Calculated properties

Q: What does DFT-LDA give for rhombohedral Cl4 Li1 N4 Zr4 (R-3m)?
A: The calculated E_gap is 0.00 eV.

Task: estimate the PET-OMat-S (machine-learned potential) result for cubic zinc oxide (F-43m) ((111) in-plane biaxial strain of -1.5%).
Answer: volume per atom 12.2 A^3/atom
Experimentally, unstrained ZnO (P63mc) has a volume of 11.90 Å³/atom (293 K, diffraction).

Q: What does MACE-MPA-0 (machine-learned potential) give for tetragonal Mg1 S1 Sn1 Te1 (P4/mmm)?
A: The C44 is 15.38 GPa, the Poisson's ratio from the Hill-averaged bulk and shear moduli is 0.284, the longitudinal sound velocity vl (polycrystalline) is 4.012 km/s, the transverse elastic wave velocity in the polycrystal is 2.205 km/s and the θD^el is 246.9 K.

Task: estimate the EAM (force field) result for orthorhombic Co1 Fe2 Ni4 Pt1 (Pmmm).
Answer: volume per atom 11.3 A^3/atom

Task: estimate the DFT-LDA result for orthorhombic Ge1 O8 Si2 Sn1 (Pmmm) (+2.4% strain along [010], no Poisson relaxation).
Answer: directional harmonic mean hole mass ⟨1/mh*⟩⁻¹ 1.449 m_e

Task: estimate the MACE-MPA-0 (machine-learned potential) result for BaCaCr2O6 (P4/mmm) (-3% biaxial strain in the (001) plane, other dimensions held) (remark: not the ground state).
Answer: strain-induced change in total energy 23.97 meV/atom and average in-plane stress (σxx + σyy)/2 (tensile > 0) -11.58 GPa

Q: What does PET-MAD-S 1.6 (machine-learned potential) give for Pb6PAs3 (R-3m)?
A: The lowest zone-center optical phonon frequency (negative if imaginary) is -70.31 cm-1.

Task: estimate the LAK result for HfZrO4 (I41/a) (remark: doubtful: it includes the strain energy of another functional's geometry).
Answer: total energy with respect to the R-3m structure -44.06 meV/atom